At the HSE06 hybrid DFT level, Co$_2$MnFe$_6$ (space group R$\bar{3}$, #148) shows a theoretical electronic band gap of 0.00 eV.

According to HSE06 hybrid DFT, a tin-on-thallium substitution (Sn$_\text{Tl}$) (10-fold site) in Tl$_3$Sr$_5$ (space group Fmmm, #69) (substituted fraction x = 1/12) has a ΔE$_{sub}$ of -0.80 eV.

According to DFT-LDA, a sheet of Ga2TeS (space group P-3m1) (2 layers) has an effective mass of electrons of 0.15 m0.

At the MACE-MPA-0 (machine-learned potential) level, the (111) surface plane of Ni$_8$N (space group Fm$\bar{3}$m, #225) (12.3 Å thick) shows a surface energy σ of 2.41 J/m^2.

According to r2SCAN+SOC, a hafnium-on-zirconium substitution (Hf$_\text{Zr}$) in MoZr$_2$Ge$_2$ (space group P4/mbm, #127) (substituted fraction x = 1/12) has a DOS near E$_F$ (about ±0.4 eV) of 0.341 states/eV per atom.

According to r2SCAN+D3(BJ), CdPSe2S (space group C2/m) (remark: doubtful) has a harmonic mean of the directional hole effective masses of 0.695 m0.

According to DFT (PBEsol), a (110) surface slab of Sc$_5$GeS$_4$ (~12 Å thick ({210} of the parent cubic lattice), outermost Sc replaced by Lu) has an average nearest-neighbor distance of 2.530 Å, a separation of the outermost nuclei along the surface normal of 10.87 Å and a nearest-neighbour separation between a substitutional atom and the host film of 2.477 Å.

According to r2SCAN meta-GGA, Ta4Co3 (space group P6/mmm) has a unit-cell parameter a of 4.865 Å and a length of lattice vector c of 4.910 Å.

According to r2SCAN meta-GGA, a germanium-on-tin substitution (Ge$_\text{Sn}$) in SnPtRuSc (space group I$\bar{4}$m2, #119) (substituted fraction x = 1/8) has a unit-cell parameter a of 4.298 Å, a length of lattice vector c of 7.180 Å, a mean distance between the dopant and its 12 nearest neighbours of 2.834 Å and a change in cell volume per atom of -1.055 %.

At the r2SCAN meta-GGA level, Pd substituting for Sn (10-fold site) in Ni2AuSn4 (space group R-3m) (1 in 16) shows a DOS near E$_F$ (about ±0.4 eV) of 0.368 states/eV per atom.

At the rev-vdW-DF2 level, a (111) surface slab of Nb (approximately 11 Å thick, with W on the outermost Nb sites) shows a DOS near E$_F$ (about ±0.2 eV) of 1.261 states/eV per atom.

At the r2SCAN meta-GGA level, the (010) surface plane of USi (space group Pnma, #62) (7.0 Å thick) shows a total magnetic moment per atom of 0.91 μ_B/atom.

At the SG4 level, the (110) surface plane of Cu$_4$Pd$_5$W (space group P4/mmm, #123) (3.9 Å thick) shows a DOS near E$_F$ (about ±0.2 eV) of 0.789 states/eV per atom.

According to DFT (PBEsol), a ruthenium-on-aluminum substitution (Ru$_\text{Al}$) in B2 AlRh (12.5% Ru substitution) has a unit-cell parameter a of 2.986 Å, a mean distance between the dopant and its 8 nearest neighbours of 2.619 Å and a change in cell volume per atom of 1.452 %.

At the HSE06 hybrid DFT level, neutral phosphorus on the aluminum site (P$_\text{Al}$) (site 2 of 3) in Al$_3$Ga$_3$PAs$_5$ (space group P1, #1) (supercell size: 24 atoms) (remark: doubtful: the step to a band edge, which was taken from another method's bands, may not hold here) shows a theoretical highest occupied to lowest unoccupied eigenvalue gap of 0.000 eV.

At the DFT (PBEsol) level, a platinum-on-copper substitution (Pt$_\text{Cu}$) (next to 5 In and 9 Ni) in In$_4$Cu$_3$Ni$_5$ (space group P3m1, #156) (substituted fraction x = 1/9) shows a DOS near E$_F$ (about ±0.4 eV) of 0.572 states/eV per atom.

According to r2SCAN meta-GGA, the (100) surface plane of Zr$_3$Se$_2$ (space group I4/mmm, #139) (7.3 Å thick) has a DOS near E$_F$ (about ±0.2 eV) of 1.162 states/eV per atom.

At the TM level, SbVO$_4$ (space group I4$_1$/a, #88) shows an average volume per atom of 11.9 Å³/atom.

According to DFT-LDA, Cu$_2$CaSi (space group P6$_3$/mmc, #194) (remark: doubtful: it includes the strain energy of another functional's geometry) has an E$_f$ of -0.35 eV per atom.

According to HISS, Sc$_2$PBi (space group R$\bar{3}$m, #166) has a theoretical electronic band gap of 0.00 eV.

According to PET-OMat-S (machine-learned potential), a gallium-on-indium substitution (Ga$_\text{In}$) in InSr$_3$O (space group Pm$\bar{3}$m, #221) (substituted fraction x = 1/8) has a ΔE$_{sub}$ of 0.36 eV.

According to PET-OMat-S (machine-learned potential), a vanadium-on-titanium substitution in Pt$_2$WTiSi$_4$ (space group P4/mmm, #123) (substituted fraction x = 1/4) has a ΔE$_{sub}$ of 0.68 eV.

At the HSE06 hybrid DFT level, ordered SrNa$_2$Se$_{1.5}$S$_{0.5}$ (space group Cm, #8) shows a theoretical electronic band gap of 3.51 eV.

At the rev-vdW-DF2 level, a neutral missing zinc atom (V$_\text{Zn}$) (next to 4 S) in Zn$_3$Cd$_3$S$_4$Se$_2$ (space group P$\bar{4}$m2, #115) (supercell size: 24 atoms) (remark: doubtful: the moment doesn't fit the electron count, so bands are partly filled on this k-mesh) shows a net magnetic moment of the simulation cell (spin only) of 0.724 μB and a maximum local spin moment of 0.100 μB.

According to PET-OMat-S (machine-learned potential), an aluminum-on-iron substitution (Al$_\text{Fe}$) in NiCo$_8$Fe (space group Pm, #6) (substituted fraction x = 1/4) has a ΔE$_{sub}$ of -0.91 eV.

According to r2SCAN meta-GGA, Cu$_8$Au$_5$Pd (space group Cmmm, #65) has an average volume per atom of 13.9 Å³/atom.

At the PET-OMat-S (machine-learned potential) level, a neutral missing iron atom (V$_\text{Fe}$) in FeBaSi$_3$ (space group I4mm, #107) (25-atom supercell, elemental reference states) shows a defect formation enthalpy ΔH$_f$ of 0.17 eV.

According to DFT-LDA, a neutral Ba vacancy in BaScAuSe3 (space group P21/m) (24-atom cell) has a theoretical highest occupied to lowest unoccupied eigenvalue gap of 0.000 eV.

At the r2SCAN meta-GGA level, the (110) surface of SnPtO4 (space group I41md) (6.9 Å film) shows a theoretical electronic band gap of 0.40 eV.

At the optB88-vdW level, CoTiGe (space group Cmc2$_1$, #36) shows a DOS near E$_F$ (about ±0.4 eV) of 0.854 states/eV per atom.

According to HSE03, AuIn2 (space group I4/mcm) has an average volume per atom of 22.4 Å³/atom. In the lab, AuIn2 (Fm-3m) shows a volume of 22.91 Å³/atom (diffraction).

At the DFT (PBEsol) level, the (100) surface plane of Fe$_7$Mn (space group Cmmm, #65) (6.9 Å thick) (remark: doubtful) shows an average nearest-neighbor distance of 2.394 Å, a separation of the film's two opposite outermost atomic planes of 5.971 Å and a min. internuclear distance of 2.356 Å.